Simulation summary

At the LAK level, ZnRh3Ag2 (P4/mmm, tetragonal) (lattice parameters set to Ag2Cu3Zn values) shows a theoretical band gap of 0.00 eV. At the PET-MAD-S 1.6+D3(BJ) (machine-learned potential) level, K2YScTe4 (P2/m) shows a polycrystalline shear modulus in the Voigt-Reuss-Hill approximation of 21.60 GPa, a VRH Young's modulus of 53.11 GPa, a Hill-averaged Poisson ratio of 0.229, a polycrystalline longitudinal sound velocity of 3.693 km s⁻¹, a S-wave velocity of the polycrystalline material of 2.188 km s⁻¹ and an elastic Debye temperature θ_D of 224.4 K. According to DFT (r2SCAN), MgZrTeO6 (P312) (+2% biaxial strain in the (11-20) plane) has an E_strained − E_unstrained of 5.191 meV atom⁻¹ and an average in-plane normal stress (+ tensile, − compressive) of 3.246 GPa. According to TM, CuSrLiCl6 (P312, trigonal) has a theoretical band gap of 0.59 eV. At the MS0 level, Al3BN4 (P-43m, cubic) ((110) in-plane biaxial strain of +0.5%) shows a theoretical band gap of 3.96 eV. At the AM05 level, GaAgHf4 (I422, tetragonal) shows a theoretical band gap of 0.00 eV. At the DFT (LDA) level, RuScBa2O6 (Fm-3m, cubic) (remark: not the ground state; doubtful) shows a ΔE_f of -2.91 eV per atom. At the PET-MAD-S 1.6 (machine-learned potential) level, Nb2MoPd (P4/mmm) shows a cell volume per atom of 16.7 A^3/atom. According to MACE-MPA-0 (machine-learned potential), Cu4RhFe (Amm2, orthorhombic) has a bulk elastic modulus of 155 GPa. At the DFT-PBEsol level, CaZn2Si2 (P63/mmc) (remark: without LO-TO splitting) shows a highest optical phonon frequency at Γ of 310 cm⁻¹. According to MACE-MPA-0 (machine-learned potential), GaZrHf (P4/nmm, tetragonal) has an elastic stiffness constant C44 of 30.45 GPa, a Hill-averaged Poisson ratio of 0.337, a polycrystalline longitudinal sound velocity of 3.781 km s⁻¹, a S-wave velocity of the polycrystalline material of 1.873 km s⁻¹ and an elastic Debye temperature θ_D of 228.7 K. According to PET-OMAD-S+D3(BJ) (machine-learned potential), GaBNAs (P-6m2, hexagonal) ((0001) in-plane biaxial strain of -2%) (remark: doubtful: it relaxed to a cell whose proportions differ from the given one's by over 8%) has an E_strained − E_unstrained of 21.18 meV atom⁻¹ and an average in-plane normal stress (+ tensile, − compressive) of -11.89 GPa. At the r2SCAN-L level, AuNbZr2 (P4/mmm, tetragonal) shows a ΔE_f of -0.26 eV per atom. According to PBEsol on HSE06 bands with spin–orbit coupling, cubic dicalcium silicide ([001] axis strained uniaxially by +4.5%) has a 300 K electron mobility averaged over x, y and z of 182.3 cm²/Vs, an electron mobility parallel to the applied stress at room temperature of 141.6 cm²/Vs and an average electron mobility perpendicular to the stress at room temperature of 202.7 cm²/Vs. At the DFT-PBEsol level, Al4AuRh3 (P4/mmm, tetragonal) shows a theoretical band gap of 0.00 eV. According to DFT-PBEsol, AlB2-type vanadium diboride (P6/mmm, hexagonal) has a cell volume per atom of 7.7 A^3/atom. In experiments on it, the volume is 7.82 Å³/atom (diffraction). At the r2SCAN+SOC level, W3TiCN3 (Pmm2, orthorhombic) shows a D(E) averaged from about 0.2 eV below to about 0.2 eV above E_F of 0.259 states/eV per atom. According to DFT-PBEsol, Cd8S6SeTe (R3m, rhombohedral) has a bulk elastic modulus of 56 GPa. At the hybrid DFT (HSE06) level, WLi2OF5 (Cm, monoclinic) shows a ΔE_f of -2.69 eV per atom. According to GW (G0W0@HSE06), Mg2CuAlSe4 (I-42m) has a theoretical smallest direct gap of 2.982 eV. According to r2SCAN0+SOC, Ga2AlB2P5 (R3m) has a cell volume per atom of 16.6 A^3/atom. At the MS2 level, SnNb2SSe5 (P3m1, trigonal) (remark: doubtful: it includes the strain energy of another functional's geometry) shows a ΔE_f of -0.69 eV per atom. According to HISS, LaKSe2 (R-3m, rhombohedral) (lattice parameters set to KSmSe2 values) has a theoretical smallest direct gap of 3.568 eV. At the DFT-PBEsol level, SnKH (Ama2, orthorhombic) ((001) in-plane biaxial strain of -2%) (remark: without LO-TO splitting) shows a highest optical phonon frequency at Γ of 1485 cm⁻¹. At the DD-RSH-CAM level, SnHfS4 (P-3m1, trigonal) shows a theoretical band gap of 2.17 eV. At the DFT (r2SCAN) level, NiCoHfSi3 (R3m, rhombohedral) ((0001) in-plane biaxial strain of -1%) shows an out-of-plane strain normal to (0001) of 0.901 %. At the DFT-PBEsol level, Sc2Se3 (C2/c) shows a ΔE_f of -1.70 eV per atom. At the vdW-DF3-opt2 level, Al6GaSb7 (R3m, rhombohedral) shows a m_e* of 0.07 m_0. According to DFT (r2SCAN), TaNi2Al (Fm-3m) (-0.5% biaxial strain in the (001) plane) has a lowest optical-branch frequency at the BZ center (negative for an imaginary mode) of 126.2 cm⁻¹. At the DFT-PBEsol level, Sc6RhP2 (P-62m) shows a D(E) averaged from about 0.2 eV below to about 0.2 eV above E_F of 1.361 states/eV per atom, a polycrystalline shear modulus in the Voigt-Reuss-Hill approximation of 43.86 GPa, a VRH Young's modulus of 114.2 GPa, an elastic stiffness constant C11 of 148.7 GPa, an elastic stiffness constant C12 of 85.40 GPa and an elastic stiffness constant C13 of 67.99 GPa. At the HSE12+SOC level, La2RhCuC (P4/mmm) shows a D(E) averaged from about 0.2 eV below to about 0.2 eV above E_F of 0.310 states/eV per atom. According to DFT (r2SCAN), Mg4STe3 (R3m) has a ΔE_f of -1.16 eV per atom.